DFT results

## CaB3O3(OH)5·4H2O [P21/c]
PBE results
elastic stiffness constant C33: 50.4 GPa
elastic stiffness constant C44: 16.9 GPa
elastic stiffness constant C66: 15.7 GPa

## zinc-blende HgSe
optB86b-vdW results
elastic stiffness constant C33: 55.0 GPa
elastic stiffness constant C44: 18.7 GPa
elastic stiffness constant C66: 18.7 GPa
experiment: C44 = 22.01 GPa (300 K, 10 MHz ultrasonic pulse-echo)

## MnWO4 [P2/c]
r²SCANh results
elastic stiffness constant C33: 280 GPa
elastic stiffness constant C44: 65.8 GPa
elastic stiffness constant C66: 34.2 GPa

## alpha-Hf
HSE06 results
elastic stiffness constant C33: 214 GPa
elastic stiffness constant C44: 74.4 GPa
elastic stiffness constant C66: 68.0 GPa
experiment: C33 = 196.9 GPa (hcp, single crystal, 298 K, contains 4.1 mass% Zr), C44 = 55.7 GPa (hcp, 298 K), C66 = 52 GPa (single crystal, 298 K)

## Be4B (beryllium boride) [P4/nmm]
vdW-DF-cx results
elastic stiffness constant C33: 302 GPa
elastic stiffness constant C44: 167 GPa
elastic stiffness constant C66: 105 GPa

## rock-salt LiCl
PBE results
elastic stiffness constant C33: 51.7 GPa
elastic stiffness constant C44: 24.9 GPa
elastic stiffness constant C66: 24.9 GPa
experiment: C44 = 24.89 GPa (NaCl type, single crystal, 299 K, adiabatic)

## fcc Ir [Fm-3m]
HSE06 results
elastic stiffness constant C33: 678 GPa
elastic stiffness constant C44: 306 GPa
elastic stiffness constant C66: 306 GPa
experiment: C44 = 256 GPa (single crystal, 300 K)

## hexagonal MgB2
HSE06 results
elastic stiffness constant C33: 284 GPa
elastic stiffness constant C44: 76.9 GPa
elastic stiffness constant C66: 190 GPa

## Cr3C2 [Pnma]
r²SCAN+rVV10 results
elastic stiffness constant C33: 426 GPa
elastic stiffness constant C44: 212 GPa
elastic stiffness constant C66: 226 GPa

## GaV4S8 [F-43m]
RPBE results
elastic stiffness constant C33: 110 GPa
elastic stiffness constant C44: 48.7 GPa
elastic stiffness constant C66: 48.7 GPa

## Zr2InC MAX phase
revTPSS results
elastic stiffness constant C33: 234 GPa
elastic stiffness constant C44: 80.7 GPa
elastic stiffness constant C66: 99.6 GPa

## perovskite KNiF3
LDA results
elastic stiffness constant C33: 195 GPa
elastic stiffness constant C44: 36.7 GPa
elastic stiffness constant C66: 36.7 GPa

## Bi2Ga4O9 [Pbam]
PBEsol results
elastic stiffness constant C33: 204 GPa
elastic stiffness constant C44: 62.1 GPa
elastic stiffness constant C66: 70.9 GPa

## rock-salt NaBr
SCAN results
elastic stiffness constant C33: 49.1 GPa
elastic stiffness constant C44: 12.2 GPa
elastic stiffness constant C66: 12.2 GPa
experiment: C44 = 9.7 GPa (rock-salt, single crystal, 293 K)

## scheelite-type LiLuF4
BLYP results
elastic stiffness constant C33: 151 GPa
elastic stiffness constant C44: 37.5 GPa
elastic stiffness constant C66: 26.1 GPa

## forsterite (Mg2SiO4) [Pnma]
revTPSS results
elastic stiffness constant C33: 316 GPa
elastic stiffness constant C44: 78.7 GPa
elastic stiffness constant C66: 66.6 GPa

## Ta [Im-3m]
revPBE results
elastic stiffness constant C33: 257 GPa
elastic stiffness constant C44: 75.3 GPa
elastic stiffness constant C66: 75.3 GPa
experiment: C44 = 81.8 GPa (bcc, single crystal, 300 K, adiabatic)

## α-WB [I41/amd]
optB86b-vdW results
elastic stiffness constant C33: 586 GPa
elastic stiffness constant C44: 224 GPa
elastic stiffness constant C66: 254 GPa

## half-Heusler LaPdBi
r²SCANh results
elastic stiffness constant C33: 138 GPa
elastic stiffness constant C44: 31.8 GPa
elastic stiffness constant C66: 31.8 GPa

## zinc-blende BP [F-43m]
r²SCAN+rVV10 results
elastic stiffness constant C33: 362 GPa
elastic stiffness constant C44: 198 GPa
elastic stiffness constant C66: 198 GPa
experiment: C44 = 160 GPa (293 K)

## Be4Si2O7(OH)2 [Cmc21]
revPBE+D3 results
elastic stiffness constant C33: 225 GPa
elastic stiffness constant C44: 93.2 GPa
elastic stiffness constant C66: 62.2 GPa

## monoclinic Cu2GeS3
r²SCANh results
elastic stiffness constant C33: 146 GPa
elastic stiffness constant C44: 31.9 GPa
elastic stiffness constant C66: 42.1 GPa

## rutile FeF2 [P42/mnm]
r2SCAN results
elastic stiffness constant C33: 178 GPa
elastic stiffness constant C44: 36.3 GPa
elastic stiffness constant C66: 80.1 GPa
experiment: C33 = 184 GPa (1.5 K)

## RbCaF3 (rubidium calcium fluoride) [Pm-3m]
r²SCAN+rVV10 results
elastic stiffness constant C33: 129 GPa
elastic stiffness constant C44: 21.0 GPa
elastic stiffness constant C66: 21.0 GPa